## tetragonal YTiWIr2 intermetallic (I-4m2)
r²SCAN+D3(BJ)-ATM results
DOS within ~0.2 eV of EF: 0.627 states/eV per atom

## rhombohedral ZnPb4S4Se (R3m)
r²SCAN+rVV10 results
directional harmonic mean hole mass ⟨1/mh*⟩⁻¹: 0.228 m_e

## monoclinic Pb6SSe5 (C2/m), ε_biax = +1% in the (100) plane, all other strains zero
HISS results
calculated direct band gap: 0.972 eV
strain energy Es: 2.170 meV atom⁻¹
average in-plane stress (σxx + σyy)/2 (tensile > 0): 1.190 GPa

## monoclinic Ru2CaS4O2 (C2)
SCAN+rVV10 results
DOS within ~0.2 eV of EF: 0.716 states/eV per atom

## tetragonal silver copper indium telluride AgCuIn2Te4 (I-4), under 4 GPa
HSE06 results
calculated Eg: 1.19 eV

## orthorhombic AlGa5P4Sb2 (Pmm2), biaxially strained by -1.5% in the (001) plane
MS1 results
calculated Eg: 0.59 eV

## Sr2SeF2 (I4/mmm)
PBEsol+D4+SOC results
remark: doubtful
directional harmonic mean hole mass ⟨1/mh*⟩⁻¹: 0.691 m_e

## trigonal titanium ruthenium vanadium nitride TiRuV2N4 (P3m1)
TPSS results
DOS within ~0.2 eV of EF: 0.532 states/eV per atom

## hexagonal SnNi3
r2SCAN results
room-temperature resistivity: 11.6 μΩ·cm
experiment: resistivity 6.5 μΩ cm (single crystal, 300 K, resistivity with current along c)

## tetragonal zirconium lead oxide Zr2PbO2 (I4/mmm)
r²SCAN+rVV10 results
mean atomic volume: 16.1 Å³/atom

## tetragonal cesium rubidium calcium arsenide CsRbCa2As2 (P4mm)
r2SCAN results
mean atomic volume: 36.3 Å³/atom

## tetragonal SrSiP2 (I-42d)
HLE16 results
one-third of the trace of the high-frequency dielectric tensor: 7.726
polarization-averaged long-wavelength refractive index: 2.780